With MACE-MPA-0 (machine-learned potential), we obtain for NiH$_3$ in Pm$\bar{3}$m a G$_{VRH}$ of 89.26 GPa, an aggregate Young's modulus Y (VRH) of 232.3 GPa, a stiffness matrix element C11 of 324.6 GPa, a stiffness matrix element C12 of 130.3 GPa, a stiffness matrix element C44 of 84.35 GPa and a Hill-averaged Poisson ratio of 0.301.
Calculations on tin diselenide (SnSe$_2$) in R$\bar{3}$m with rev-vdW-DF2 yield a G$_{VRH}$ of 15.30 GPa, an aggregate Young's modulus Y (VRH) of 38.82 GPa, a stiffness matrix element C11 of 95.50 GPa, a stiffness matrix element C12 of 25.02 GPa, a stiffness matrix element C13 of 12.88 GPa and a stiffness matrix element C33 of 22.63 GPa.
With MACE-MPA-0 (machine-learned potential), we obtain for USbSe in P4/nmm a G$_{VRH}$ of 42.44 GPa, an aggregate Young's modulus Y (VRH) of 105.2 GPa, a stiffness matrix element C11 of 120.0 GPa, a stiffness matrix element C12 of 81.37 GPa, a stiffness matrix element C13 of 22.34 GPa and a stiffness matrix element C33 of 122.2 GPa.
With MACE-MPA-0 (machine-learned potential), we obtain for GaIn$_3$Y$_4$O$_{12}$ in P$\bar{1}$ a G$_{VRH}$ of 61.59 GPa, an aggregate Young's modulus Y (VRH) of 163.0 GPa, a Hill-averaged Poisson ratio of 0.323, a polycrystalline longitudinal sound velocity of 6.177 km/s, a S-wave velocity of the polycrystalline material of 3.157 km/s and a Debye temperature Θ$_D$ from the average sound velocity of 448.7 K.
Calculations on IrMnHf in Imma with PET-OMat-S (machine-learned potential) yield a G$_{VRH}$ of 77.56 GPa, an aggregate Young's modulus Y (VRH) of 204.0 GPa, a Hill-averaged Poisson ratio of 0.315, a polycrystalline longitudinal sound velocity of 4.383 km/s, a S-wave velocity of the polycrystalline material of 2.279 km/s and a Debye temperature Θ$_D$ from the average sound velocity of 302.7 K.
Calculations on GeGaBiSe in P3m1 (fixed GeGaSbSe cell) with rev-vdW-DF2 yield a G$_{VRH}$ of 17.23 GPa, an aggregate Young's modulus Y (VRH) of 44.93 GPa, a stiffness matrix element C11 of 80.02 GPa, a stiffness matrix element C12 of 28.96 GPa, a stiffness matrix element C13 of 27.55 GPa and a stiffness matrix element C33 of 38.72 GPa.
Calculations on Mo$_5$MgSe$_8$ in F$\bar{4}$3m with DFT (r2SCAN) yield a G$_{VRH}$ of 31.90 GPa, an aggregate Young's modulus Y (VRH) of 87.09 GPa, a stiffness matrix element C11 of 145.6 GPa, a stiffness matrix element C12 of 88.36 GPa and a stiffness matrix element C44 of 34.32 GPa.
With EAM (force field), we obtain for Al$_9$Ag$_2$Cu$_4$ in P$\bar{1}$ a G$_{VRH}$ of 36.02 GPa, an aggregate Young's modulus Y (VRH) of 97.38 GPa, an energy relative to the C2 ordering of -0.361 meV/atom, a Hill-averaged Poisson ratio of 0.352, a polycrystalline longitudinal sound velocity of 5.573 km/s and a S-wave velocity of the polycrystalline material of 2.664 km/s.
Calculations on α-Cs2CdI4 in P21/m with DFT (r2SCAN) yield a G$_{VRH}$ of 3.18 GPa, an aggregate Young's modulus Y (VRH) of 8.38 GPa, a Hill-averaged Poisson ratio of 0.317, a polycrystalline longitudinal sound velocity of 1.692 km/s and a S-wave velocity of the polycrystalline material of 0.875 km/s.
With SevenNet-0 (machine-learned potential), we obtain for AgCuHgSnSe4 in Ama2 a G$_{VRH}$ of 6.27 GPa, an aggregate Young's modulus Y (VRH) of 17.85 GPa, a Γ-point frequency of the computational cell's topmost phonon branch of 211.0 cm^-1, an energy relative to the I$\bar{4}$ ordering of 27.83 meV/atom, a Hill-averaged Poisson ratio of 0.423 and a polycrystalline longitudinal sound velocity of 2.766 km/s.
With PET-MAD-S 1.6 (machine-learned potential), we obtain for lithium aluminum disulfide (LiAlS$_2$) in R3m a G$_{VRH}$ of 21.12 GPa, an aggregate Young's modulus Y (VRH) of 57.15 GPa, a stiffness matrix element C11 of 144.5 GPa, a stiffness matrix element C12 of 49.37 GPa, a stiffness matrix element C13 of 17.78 GPa and a stiffness matrix element C33 of 130.0 GPa.
Calculations on In$_3$GaP$_3$Bi in Cm with PET-OMAD-S (machine-learned potential) yield a G$_{VRH}$ of 22.58 GPa, an aggregate Young's modulus Y (VRH) of 59.59 GPa, a Hill-averaged Poisson ratio of 0.319, a polycrystalline longitudinal sound velocity of 3.894 km/s, a S-wave velocity of the polycrystalline material of 2.006 km/s and a Debye temperature Θ$_D$ from the average sound velocity of 224.3 K.
With PET-OMat-S (machine-learned potential), we obtain for ordered Hg$_{0.25}$Zn$_{0.75}$S in R3m a G$_{VRH}$ of 27.88 GPa, an aggregate Young's modulus Y (VRH) of 72.82 GPa, a stiffness matrix element C11 of 102.2 GPa, a stiffness matrix element C12 of 40.74 GPa, a stiffness matrix element C13 of 38.98 GPa and a stiffness matrix element C33 of 122.2 GPa.
With PET-OMat-S (machine-learned potential), we obtain for W$_2$Ta$_3$CN$_4$ in P3m1 (fixed Ta$_3$Zr$_2$CN$_4$ cell) a G$_{VRH}$ of 159.9 GPa, an aggregate Young's modulus Y (VRH) of 397.9 GPa, a stiffness matrix element C11 of 480.1 GPa, a stiffness matrix element C12 of 129.4 GPa, a stiffness matrix element C13 of 136.4 GPa and a stiffness matrix element C33 of 579.1 GPa.
Experimentally, HfSiO4 (I41/amd) has a Young's modulus of 297 GPa (powder, nanoindentation). With DFT (r2SCAN), we obtain for hafnium silicate (HfSiO$_4$) in Cmmm a G$_{VRH}$ of 146.3 GPa, an aggregate Young's modulus Y (VRH) of 372.0 GPa, a Hill-averaged Poisson ratio of 0.272, a polycrystalline longitudinal sound velocity of 7.923 km/s and a S-wave velocity of the polycrystalline material of 4.436 km/s.
With r²SCAN+D3(BJ), we obtain for WSTe in P6$_3$mc a G$_{VRH}$ of 42.13 GPa, an aggregate Young's modulus Y (VRH) of 100.7 GPa, a stiffness matrix element C11 of 194.5 GPa, a stiffness matrix element C12 of 36.64 GPa and a stiffness matrix element C13 of 12.64 GPa.
Calculations on In$_3$Ba$_7$O$_2$ in Cmmm with SevenNet-l3i5 (machine-learned potential) yield a G$_{VRH}$ of 11.41 GPa, an aggregate Young's modulus Y (VRH) of 30.01 GPa, a Hill-averaged Poisson ratio of 0.315, a polycrystalline longitudinal sound velocity of 2.807 km/s, a S-wave velocity of the polycrystalline material of 1.460 km/s and a Debye temperature Θ$_D$ from the average sound velocity of 149.3 K.
Calculations on Cu$_2$BeSiS$_4$ in Ama2 with PET-OMAD-S (machine-learned potential) yield a G$_{VRH}$ of 40.25 GPa, an aggregate Young's modulus Y (VRH) of 105.4 GPa, a Γ-point frequency of the computational cell's topmost phonon branch of 568.5 cm^-1, an energy relative to the I$\bar{4}$2m ordering of 0.460 meV/atom, a Hill-averaged Poisson ratio of 0.309 and a polycrystalline longitudinal sound velocity of 6.262 km/s.
Calculations on IrCu$_5$ in P4/mmm with MACE-MPA-0 (machine-learned potential) yield a G$_{VRH}$ of 50.01 GPa, an aggregate Young's modulus Y (VRH) of 135.2 GPa, a stiffness matrix element C11 of 236.6 GPa, a stiffness matrix element C12 of 102.0 GPa, a stiffness matrix element C13 of 136.4 GPa and a stiffness matrix element C33 of 160.0 GPa.
With PET-OMat-S (machine-learned potential), we obtain for Co$_4$Fe$_3$Ge in P4/mmm a G$_{VRH}$ of 72.52 GPa, an aggregate Young's modulus Y (VRH) of 189.3 GPa, a stiffness matrix element C11 of 293.3 GPa, a stiffness matrix element C12 of 51.34 GPa, a stiffness matrix element C13 of 139.7 GPa and a stiffness matrix element C33 of 209.4 GPa.
Calculations on Co4Pd4PtCu4 in I4/m with EAM (force field) yield a G$_{VRH}$ of 45.96 GPa, an aggregate Young's modulus Y (VRH) of 124.9 GPa, a stiffness matrix element C11 of 181.6 GPa, a stiffness matrix element C12 of 125.9 GPa, a stiffness matrix element C13 of 131.6 GPa and a stiffness matrix element C33 of 183.1 GPa.
Calculations on Co5Pt4Ni in Pmmm with EAM (force field) yield a G$_{VRH}$ of 59.85 GPa, an aggregate Young's modulus Y (VRH) of 164.1 GPa, a Hill-averaged Poisson ratio of 0.371, a polycrystalline longitudinal sound velocity of 4.396 km/s, a S-wave velocity of the polycrystalline material of 1.991 km/s and a Debye temperature Θ$_D$ from the average sound velocity of 288.2 K.
With MACE-MPA-0 (machine-learned potential), we obtain for SnCa$_2$Te$_3$ in P$\bar{3}$m1 a G$_{VRH}$ of 23.37 GPa, an aggregate Young's modulus Y (VRH) of 57.85 GPa, a stiffness matrix element C11 of 64.78 GPa, a stiffness matrix element C12 of 17.72 GPa, a stiffness matrix element C13 of 25.95 GPa and a stiffness matrix element C33 of 62.47 GPa.
Calculations on Ti2Rh2Co2ZnAl in Fmm2 with SevenNet-l3i5 (machine-learned potential) yield a G$_{VRH}$ of 38.41 GPa, an aggregate Young's modulus Y (VRH) of 107.6 GPa, a Γ-point frequency of the computational cell's topmost phonon branch of 308.5 cm^-1, an energy relative to the P$\bar{4}$m2 ordering with 100% unlike pairs of 62.28 meV/atom, a Hill-averaged Poisson ratio of 0.401 and a polycrystalline longitudinal sound velocity of 5.426 km/s.
Calculations on Ga$_3$Co$_4$Ta in I4/mmm with PET-OMat-S (machine-learned potential) yield a G$_{VRH}$ of 73.00 GPa, an aggregate Young's modulus Y (VRH) of 191.5 GPa, a stiffness matrix element C11 of 287.4 GPa, a stiffness matrix element C12 of 80.99 GPa, a stiffness matrix element C13 of 140.4 GPa and a stiffness matrix element C33 of 225.6 GPa.
Calculations on InB$_7$P$_6$As$_2$ in P3m1 with MACE-MPA-0 (machine-learned potential) yield a G$_{VRH}$ of 35.36 GPa, an aggregate Young's modulus Y (VRH) of 91.86 GPa, a stiffness matrix element C11 of 219.9 GPa, a stiffness matrix element C12 of 80.71 GPa, a stiffness matrix element C13 of 23.05 GPa and a stiffness matrix element C33 of 86.85 GPa.
With DFT (PBEsol), we obtain for BaCdBiF in P4/nmm a G$_{VRH}$ of 13.10 GPa, an aggregate Young's modulus Y (VRH) of 35.45 GPa, a stiffness matrix element C11 of 86.92 GPa, a stiffness matrix element C12 of 21.73 GPa and a stiffness matrix element C13 of 30.19 GPa.
Calculations on In$_2$Al$_4$As$_3$Bi$_3$ in P3m1 with DFT (PBEsol) yield a G$_{VRH}$ of 25.10 GPa, an aggregate Young's modulus Y (VRH) of 64.62 GPa, a stiffness matrix element C11 of 88.90 GPa, a stiffness matrix element C12 of 32.56 GPa, a stiffness matrix element C13 of 28.57 GPa and a stiffness matrix element C33 of 98.20 GPa.
With MACE-MPA-0 (machine-learned potential), we obtain for AlScY$_6$N$_8$ in P2/m a G$_{VRH}$ of 102.8 GPa, an aggregate Young's modulus Y (VRH) of 255.2 GPa, a Hill-averaged Poisson ratio of 0.242, a polycrystalline longitudinal sound velocity of 7.428 km/s, a S-wave velocity of the polycrystalline material of 4.335 km/s and a Debye temperature Θ$_D$ from the average sound velocity of 599.5 K.
With PET-MAD-S 1.6 (machine-learned potential), we obtain for Ba$_3$SiAlSn$_2$ in Imm2 (fixed Ba$_3$GaAlSn$_2$ cell) a G$_{VRH}$ of 20.50 GPa, an aggregate Young's modulus Y (VRH) of 50.05 GPa, a Hill-averaged Poisson ratio of 0.221, a polycrystalline longitudinal sound velocity of 3.487 km/s, a S-wave velocity of the polycrystalline material of 2.088 km/s and a Debye temperature Θ$_D$ from the average sound velocity of 209.2 K.
With PET-MAD-S 1.6 (machine-learned potential), we obtain for Bi$_2$SnAgTe$_4$ in P2/m a G$_{VRH}$ of 13.99 GPa, an aggregate Young's modulus Y (VRH) of 37.95 GPa, a Hill-averaged Poisson ratio of 0.356, a polycrystalline longitudinal sound velocity of 2.871 km/s, a S-wave velocity of the polycrystalline material of 1.357 km/s and a Debye temperature Θ$_D$ from the average sound velocity of 143.9 K.
Calculations on WLi$_4$O$_5$ in I4 with SevenNet-l3i5 (machine-learned potential) yield a G$_{VRH}$ of 49.66 GPa, an aggregate Young's modulus Y (VRH) of 119.7 GPa, a stiffness matrix element C11 of 92.72 GPa, a stiffness matrix element C12 of 30.11 GPa, a stiffness matrix element C13 of 62.77 GPa and a stiffness matrix element C33 of 166.9 GPa.